{"compound": "O4SnTi", "space_group": "P2_12_12_1, #19", "system": "at the lattice parameters of TiVO4", "method": "DFT (PBEsol)", "remark": "doubtful: the cells may differ in a second way, such as a distortion that only some of them made, so their differences needn't come from the stated change", "calculated energy gap [eV]": 2.5}
{"compound": "CoFeMnPt", "space_group": "Imm2, #44", "method": "SevenNet-l3i5 (machine-learned potential)", "mean atomic volume [Å³/atom]": 12}
{"compound": "AsCsNa2", "space_group": "Pmmn, #59", "method": "hybrid DFT (HSE06)", "calculated lowest direct bandgap [eV]": 0.789}
{"compound": "Ag4CuIr3", "space_group": "P2/m, #10", "method": "DFT (r2SCAN)", "mean atomic volume [Å³/atom]": 15}
{"compound": "Co5IrMo2", "space_group": "Amm2, #38", "method": "MS-PBEl", "magnetic moment per atom [Bohr magnetons per atom]": 0.4}
{"compound": "CrRu6Sn", "space_group": "P4/mmm, #123", "method": "PET-OMat-S (machine-learned potential)", "GH [GPa]": 91.68, "Young's modulus (Voigt–Reuss–Hill average) [GPa]": 243.3, "second-order elastic constant C11 [GPa]": 328.4, "second-order elastic constant C12 [GPa]": 189.9, "second-order elastic constant C13 [GPa]": 193.0, "second-order elastic constant C33 [GPa]": 301.3}
{"compound": "LuO4Ta", "space_group": "Cmc2_1, #36", "method": "LAK", "harmonic mean of the directional hole effective masses [m_0]": 1.867}
{"compound": "Gd2InNi2", "space_group": "P4/mbm, #127", "method": "DFT (PBEsol)", "a [Å]": 7.332, "unit cell dimension c [Å]": 3.624, "density ρ [g/cm3]": 9.319, "average nearest-neighbor distance [Å]": 2.697}
{"compound": "Ag2BaSi", "space_group": "R3m, #160", "method": "hybrid DFT (HSE06)", "N(E) within ~0.2 eV of EF [states/eV per atom]": 0.456, "mean Fermi velocity ⟨vF⟩ [10⁵ m/s]": 4.309}
{"compound": "Cl2NbSe2", "system": "isolated sheet, uniaxial strain εyy = -1%, y in-plane and ⊥ shortest lattice vector", "method": "HSE12", "electron affinity (EA) [eV]": 3.6}
{"compound": "K2NiF4-type Ca2GeO4", "system": "uniaxially strained by +0.5% along [110]", "experimental value": "unstrained Ca2GeO4 (Pnma): volume = 14.46 Å³/atom (295 K, diffraction)", "method": "rigid-ion Morse (force field)", "mean atomic volume [Å³/atom]": 12}
{"compound": "MnSe", "space_group": "P-3m1, #164", "system": "-1% (0001) biaxial strain", "experimental value": "MnSe (P-3m1): a = 4.3 Å (film, 1 layer, low-temperature STM); unstrained MnSe (Fm-3m): density = 5.55 g/cm³ (288 K)", "method": "r2SCAN+rVV10", "a [Å]": 4.173, "unit cell dimension c [Å]": 6.392, "density ρ [g/cm3]": 4.613, "average nearest-neighbor distance [Å]": 2.524, "shortest Mn nearest-neighbour distance [Å]": 2.524, "d_max from Mn to its first coordination shell [Å]": 2.998}
{"compound": "MgCd4SSe4", "space_group": "R3m", "method": "hybrid DFT (HSE06)", "calculated lowest direct bandgap [eV]": 1.801}
{"compound": "CrRuFe2P4", "space_group": "Pm", "method": "DFT (PBEsol)", "N(E) within ~0.2 eV of EF [states/eV per atom]": 0.497, "spin polarization ratio near the Fermi energy [%]": -30.51, "maximum atom-resolved spin moment [μ_B]": 0.676}
{"compound": "InNbO4", "space_group": "P2/c, #13", "system": "+1% (001) biaxial strain", "experimental value": "InNbO4 (P2/c): a = 4.836, b = 5.771, c = 5.144 Å (powder X-ray diffraction, on the paper's own axes)", "method": "hybrid DFT (HSE06)", "a [Å]": 4.896, "unit cell dimension b [Å]": 5.848, "unit cell dimension c [Å]": 5.097, "density ρ [g/cm3]": 6.186, "average nearest-neighbor distance [Å]": 1.948, "shortest O nearest-neighbour distance [Å]": 1.877}
{"compound": "AsSb2SeY4", "space_group": "P2/m, #10", "method": "PET-MAD-S 1.6 (machine-learned potential)", "bulk modulus [GPa]": 65}
{"compound": "C20H12As4S4", "space_group": "C2/c", "method": "PET-MAD-S 1.6+D3(BJ) (machine-learned potential)", "GH [GPa]": 5.50, "Young's modulus (Voigt–Reuss–Hill average) [GPa]": 14.04, "Poisson's ratio (Voigt–Reuss–Hill average)": 0.276}
{"compound": "CuN2P", "space_group": "I-42d, #122", "system": "+1.2% (001) biaxial strain", "method": "DFT (PBEsol)", "mean atomic volume [Å³/atom]": 10}
{"compound": "CaGe4O9", "space_group": "C2, #5", "system": "(010) in-plane biaxial strain of +1%, no out-of-plane cell relaxation", "method": "DFT (r2SCAN)", "ΔE vs. the undeformed cell [meV/atom]": 1.953, "direction-averaged in-plane stress σip (positive for tension) [GPa]": 3.104}
{"compound": "NbS4Ta", "space_group": "P-3m1, #164", "system": "-1% (0001) biaxial strain", "method": "r2SCAN+D3(BJ)", "a [Å]": 3.292, "unit cell dimension c [Å]": 24.11, "density ρ [g/cm3]": 5.899, "average nearest-neighbor distance [Å]": 2.460, "shortest Ta nearest-neighbour distance [Å]": 2.458, "d_max from Ta to its first coordination shell [Å]": 2.460}
{"compound": "face-centered cubic Au", "system": "uniaxially strained by -1.2% along [110]", "experimental value": "unstrained Au (ccp, Fm-3m): density = 19.32 g/cm³ (293 K)", "method": "DFT (r2SCAN)", "density ρ [g/cm3]": 18.65, "average nearest-neighbor distance [Å]": 2.883, "shortest Au nearest-neighbour distance [Å]": 2.883, "d_max from Au to its first coordination shell [Å]": 2.929, "average strain perpendicular to the loading direction [%]": 0.516}
{"compound": "CaPuO4", "space_group": "R-3m", "method": "DFT (PBEsol)", "density ρ [g/cm3]": 7.860, "average nearest-neighbor distance [Å]": 2.124, "a [Å]": 3.837, "unit cell dimension c [Å]": 17.31, "average nearest-neighbor distance at the 2-coordinate Pu site [Å]": 1.942}
{"compound": "BGaP2", "space_group": "R3m, #160", "method": "DFT (PBEsol)", "mean atomic volume [Å³/atom]": 16}
{"compound": "CdGeK2Se4", "space_group": "I-4, #82", "method": "DFT (PBEsol)", "ΔEf [eV per atom]": -0.8}
{"compound": "O4Sc6Te", "space_group": "C2/m, #12", "method": "DFT (PBEsol)", "N(E) within ~0.4 eV of EF [states/eV per atom]": 0.430, "GH [GPa]": 46.23, "Young's modulus (Voigt–Reuss–Hill average) [GPa]": 122.2, "Poisson's ratio (Voigt–Reuss–Hill average)": 0.321, "longitudinal wave speed cL in a polycrystal [km/s]": 5.982, "vt (polycrystal) [km/s]": 3.070}
{"compound": "AlN2V3", "space_group": "P6_3/mmc, #194", "method": "DFT (r2SCAN)", "mean atomic volume [Å³/atom]": 11}
{"compound": "chalcopyrite As2CdSn", "system": "+3% (001) biaxial strain", "method": "mBEEF", "ΔE vs. the undeformed cell [meV/atom]": 9.775, "direction-averaged in-plane stress σip (positive for tension) [GPa]": 1.879}
{"compound": "BiLi2O6Ta", "space_group": "R3, #146", "method": "SevenNet-0 (machine-learned potential)", "GH [GPa]": 61.17, "Young's modulus (Voigt–Reuss–Hill average) [GPa]": 149.7, "second-order elastic constant C11 [GPa]": 161.8, "second-order elastic constant C12 [GPa]": 44.12, "second-order elastic constant C13 [GPa]": 56.76, "second-order elastic constant C33 [GPa]": 177.1}
{"compound": "Cd4MgS5", "space_group": "I-4m2", "method": "DFT (r2SCAN)", "second-order elastic constant C13 [GPa]": 54.79, "second-order elastic constant C33 [GPa]": 72.94, "second-order elastic constant C44 [GPa]": 26.85, "Poisson's ratio (Voigt–Reuss–Hill average)": 0.367, "longitudinal wave speed cL in a polycrystal [km/s]": 4.478, "vt (polycrystal) [km/s]": 2.051}
{"compound": "Mo2O8W", "space_group": "P-3m1, #164", "system": "+2% (001) biaxial strain", "method": "rev-vdW-DF2", "unit cell dimension c [Å]": 5.853, "density ρ [g/cm3]": 4.915, "average nearest-neighbor distance [Å]": 1.803, "shortest W nearest-neighbour distance [Å]": 1.953, "d_max from W to its first coordination shell [Å]": 1.953, "out-of-plane strain ε⊥ for the (001) orientation [%]": -4.465}
{"compound": "PtSe8Sn2Ti", "space_group": "P2/m, #10", "method": "vdW-DF2", "lowest optical-branch frequency at the BZ center (negative for an imaginary mode) [cm-1]": -91.61}
{"compound": "CuSO4", "space_group": "C2/c", "experimental value": "CuSO4 (Pnma): ordered moment = 1 μB (powder, for Cu, neutron diffraction)", "method": "hybrid DFT (HSE06)", "maximum atom-resolved spin moment [μ_B]": 0.765, "median energy of optical transitions [eV]": 12.60}